Calculations on AlI₃ in P2₁/c, monoclinic with DFT-HSE06 yield an a-axis lattice constant of 10.145 Å, a unit-cell parameter b of 6.898 Å, a cell length c of 12.734 Å and an angle β between lattice vectors a and c of 107.91 degrees.

Calculations on InCl₃ in C2/m, monoclinic with DFT-PBE yield a ΔE_f of -1.15 eV per atom. In experiments on it, the formation enthalpy is -128.5 kcal/mol, or -1.393 eV/atom (298 K).

Calculations on MnV2O4 in Fd-3m with DFT-HSE06 yield an a-axis lattice constant of 8.509 Å. When it is measured, a = 8.522 Å (cubic spinel, 298 K).

Calculations on Fe2P-type Pd₂Si with r²SCAN-L yield a ΔE_f of -0.59 eV per atom. As measured, it has a formation enthalpy of -240 kJ/mol (298 K).

Calculations on rocksalt CdO with revTPSS (remark: the same as its TO mode, since it is a metal in this method) yield a longitudinal optical phonon frequency at the Γ point of 268 cm-1. When it is measured, the zone-centre LO phonon is 65.5 meV.

With G₀W₀@r²SCAN, plus r²SCAN's shift by spin-orbit coupling, we obtain for Ba₆Al₄(B₆O₁₃)(B₆O₁₄)(BO₃)₂ in P1̄, triclinic (structure from r2SCAN relaxation) a computed lowest direct bandgap of 7.58 eV.

With revPBE, we obtain for rocksalt LaP a volume per atom of 28.2 Å³/atom. Experiment gives it a volume of 27.34 Å³/atom (diffraction).

Calculations on rutile TiO₂ in P4₂/mnm, tetragonal with BLYP yield an a-axis lattice constant of 4.685 Å and a cell length c of 2.985 Å. Experimentally, it has a = 4.58 Å (rutile).